Within the study of a defect (r2SCAN, against HSE06's band edges), a Cr atom occupying an Y lattice site (Cr_Y) in Y3ScO6 (Ia-3) is found to have a formation energy of the defect with the Fermi level at mid-gap, under growth conditions that favour it of 1.46 eV.
In experiments on Fe5SiB2 (I4/mcm), the band gap is 0 eV (metallic, no gap). Fe5SiB2 (I4/mcm) (u: 6.6, j: 1.0, double counting: fixed, kelvin: 600) was studied in r2SCAN+DMFT at 600 K with U = 6.6 eV, J = 1 eV and a fixed double counting, paramagnetic, where its energy gap from paramagnetic DMFT equals 0.0 eV, its maximum persistent local magnetic moment along one axis in the paramagnetic state (DMFT) equals 1.05 μB and its highest DMFT-calculated instantaneous local moment along the quantization axis equals 2.04 μB.
Within DFT-HSE06, Sr6CaZr(BO3)6 (R-3) is found to have a calculated smallest direct band-gap energy Eg,dir of 6.11 eV and a calculated band gap in the presence of spin-orbit coupling of 6.07 eV.
Within DFT-r2SCAN, CsCl-type OsAl is found to have an average volume per atom of 13.4 Å³ per atom.
Within r2SCAN+rVV10, Y3Te2 (C2/m) is found to have an average volume per atom of 31.0 Å³ per atom.
pyrite-type magnesium peroxide was studied in DD-RSH-CAM, where its calculated lowest direct band-to-band transition energy minus band gap in DD-RSH-CAM equals 0.13 eV.
Within DFT-r2SCAN, the (10-12) surface of LiCaGaF6 (P-31c) is found to have a surface energy γ of 0.66 J/m2.
The (0001) surface plane of Ti5Al2C3 (R-3m) was studied in DFT-r2SCAN (remark: on the Al side of (0001), nearest to Al), where its DFT-r2SCAN reaction barrier for H2O dissociation from the adsorbed molecular precursor equals 0.48 eV and its r2SCAN transition-state energy for H2O dissociation equals -0.104 eV.